Computed values

Calculations on tetragonal V-Rh-Sn compound VRh2Sn(100) surface (I4/mmm) (6.0 Å film) with r2SCAN yield a work function φ of 4.39 eV.
Calculations on the (11-20) surface of GaAlSb2 (R3m) (8.7 Å film) with HSE06@PBE yield an ionization energy of 4.94 eV.
Calculations on the (100) surface of ZrSiO4 (I-4m2) (7.4 Å film) with HSE06@PBE yield a calculated energy band gap of 4.91 eV. As measured, bulk ZrSiO4 (amorphous) has a band gap of 6.0 eV.
Calculations on monoclinic indium aluminum oxide InAlO3(010) surface (Cc) (9.2 Å film) with PBE yield an ionization energy of 6.56 eV.
With r2SCAN+rVV10, we obtain for monoclinic Mo1 Re1 S4 Ta2 Te4 (Pm) (remark: doubtful: it includes the strain energy of another functional's geometry) a ΔH_f of -0.69 eV/atom.
Calculations on rock-salt lithium hydride with PET-OMAD-S (machine-learned potential) yield an average volume per atom of 7.8 Å3/atom. As measured, it has a volume of 8.45 Å³/atom (diffraction).
With PBE, we obtain for trigonal C4 Si3 V1 (P3m1) a ΔH_f of -0.10 eV/atom.
With PBE+D3(BJ), we obtain for monoclinic ordered W0.5Mo0.5Te2 (P21/m) a density of states within about 0.4 eV of the Fermi energy of 0.332 states/eV per atom.
Calculations on the (0001) surface of beta-Si3N4 (P63/m) (5.9 Å film) with PW91 yield a calculated energy band gap of 2.23 eV. Experimentally, bulk Si3N4 (amorphous) has a band gap of 5.0 eV (stoichiometric).
With MACE-MPA-0 (machine-learned potential), we obtain for lanthanum zirconium oxide pyrochlore a ΔH_f of -3.64 eV/atom. Experiment gives La2Zr2O7 (Fd-3m) a formation enthalpy of -4102 kJ/mol (powder, 298 K, high-temperature oxide melt drop solution calorimetry).
Calculations on orthorhombic Mo1 S1 Te3 W1 (Pmc21) with HSE06@PBE yield a calculated E_g^dir of 1.267 eV.
Calculations on a neutral Ge vacancy in HfGeO4 (I41/a) (24-atom cell, from the pure elements) with MACE-MPA-0 (machine-learned potential) yield a defect formation enthalpy ΔH_f of 10.55 eV.
Calculations on orthorhombic ordered In0.5Ga0.5N (Pmc21) with LDA yield an a of 3.310 Å, a unit cell dimension b of 5.795 Å, a c-axis lattice parameter of 5.408 Å, a ρ of 6.805 g/cm^3, a ⟨d_NN⟩ of 1.982 Å and an average distance from Ga to its 4 nearest neighbors of 1.946 Å.
With r2SCAN, we obtain for the (111) surface of Ag (Fm-3m) (4.7 Å film) (remark: doubtful: it includes the strain energy of another functional's geometry) a surface energy of 0.86 J/m^2. In the lab, Ag (Fm-3m) shows a mean surface energy of 1.14 J/m² (crystal-vapour).
Calculations on orthorhombic lead tin oxide PbSn3O4 (Amm2) with PET-OMat-S+D3(BJ) (machine-learned potential) yield an average volume per atom of 17.7 Å3/atom.
Calculations on trigonal zinc nickel telluride ZnNiTe2(10-10) surface (P-3m1) (14.6 Å film) with PBE yield a work function φ of 4.74 eV.
Calculations on monoclinic ordered Mg0.75Zn0.25O(010) surface (C2/m) (7.5 Å film) with PBE yield an ionization energy of 4.66 eV.
With PBEsol, we obtain for S_N (next to 3 Sn) in hexagonal ordered Sn1.5Ge1.5N4 (P-6) (1 in 16) an a of 8.597 Å, a c-axis lattice parameter of 3.278 Å, an average distance from the dopant site to its 3 nearest neighbors of 2.461 Å and a volumetric strain based on volume per atom of 5.158 %.
Calculations on monoclinic ruthenium molybdenum iridium silicide RuMoIr2Si8 (P2/m) with PW91 (remark: doubtful: it includes the strain energy of another functional's geometry) yield a ΔH_mix relative to RuMo3Si8 (Cmmm) and RuIr3Si8 (Cmmm) of 80.88 meV/atom.
Calculations on monoclinic copper indium aluminum oxide Cu2InAlO4(010) surface (C2/m) (6.1 Å film) with PBEsol yield a calculated energy band gap of 0.48 eV.
Calculations on tetragonal scandium gallium nitride Sc2GaN3(110) surface (I4/mmm) (4.4 Å film) with PBEsol yield a calculated E_g^dir of 1.191 eV.
With PBE+D3(BJ), we obtain for Cl substituting for Se (3-fold site) in Sb4Se3Te3 (C2/m) (8.33% Cl) an a of 19.47 Å, a unit cell dimension b of 4.183 Å, a c-axis lattice parameter of 7.233 Å, an average distance from the dopant site to its 3 nearest neighbors of 2.945 Å and a volumetric strain based on volume per atom of 1.139 %.
With r2SCAN, we obtain for the (100) face of tetragonal YB4 (yttrium tetraboride) (P4/mbm) (3.5 Å film) a work function φ of 3.53 eV. As measured, YB4 (phase not stated) has a work function of 3.45 eV (1890 K, effective work function, approximate, thermionic emission).
Calculations on an atomically thin sheet of rhombohedral In1 Sb1 Se1 Te2 (R3m) (1 layer) with HSE03 yield a calculated E_g^dir of 0.981 eV.
Calculations on Sr substituting for K (site 2 of 2) in K2MoO4 (P-1) (1 in 8) with r2SCAN yield a highest spin magnetic moment among all atomic sites of 0.629 Bohr magnetons.
Calculations on an atomically thin sheet of hexagonal WS2 (tungsten(IV) sulfide) (P63/mmc) (1 layer) with rev-vdW-DF2 yield an electron affinity χ of 3.96 eV. When WS2 (R3m) is measured, the electron affinity is 3.62 eV (film, 1 layer, inverse photoemission with UPS).
With TPSS, we obtain for cubic Ca6 Ge1 O2 Sn1 (Fm-3m) an average volume per atom of 21.9 Å3/atom.
Calculations on neutral Si_Mn in B20 manganese silicide (32-atom cell) with r2SCAN yield a density of states within about 0.4 eV of the Fermi energy of 0.507 states/eV per atom, a degree of spin polarisation around E_F of -23.59 %, a net spin magnetisation per cell of 24.71 Bohr magnetons and a highest spin magnetic moment among all atomic sites of 1.970 Bohr magnetons.
Calculations on neutral V_Ta in tetragonal TaC (tantalum(IV) carbide) (I4/mmm) (under -1.6% of biaxial strain in the (001) plane, 32-atom cell, C-rich) with rSCAN (remark: doubtful: it includes the strain energy of another functional's geometry) yield a defect formation enthalpy ΔH_f of 2.45 eV.
Calculations on tetragonal barium copper cobalt arsenide BaCuCoAs2 (I-4m2) with PET-OMat-S (machine-learned potential) yield a stiffness matrix element C44 of 33.32 GPa.
With HSE06, we obtain for a (111)-oriented slab of Sn (elemental tin) (about 8 Å thick, with Ge for the outermost Sn) (remark: doubtful: this k-mesh is coarse for a metal) a work function φ of 4.10 eV.
With LDA, we obtain for Bi_Sn (next to 3 S and 3 Se) in trigonal Pb1 S1 Se2 Sn2 (P3m1) (12.5% Bi) a calculated energy gap between occupied and unoccupied states of 0.000 eV.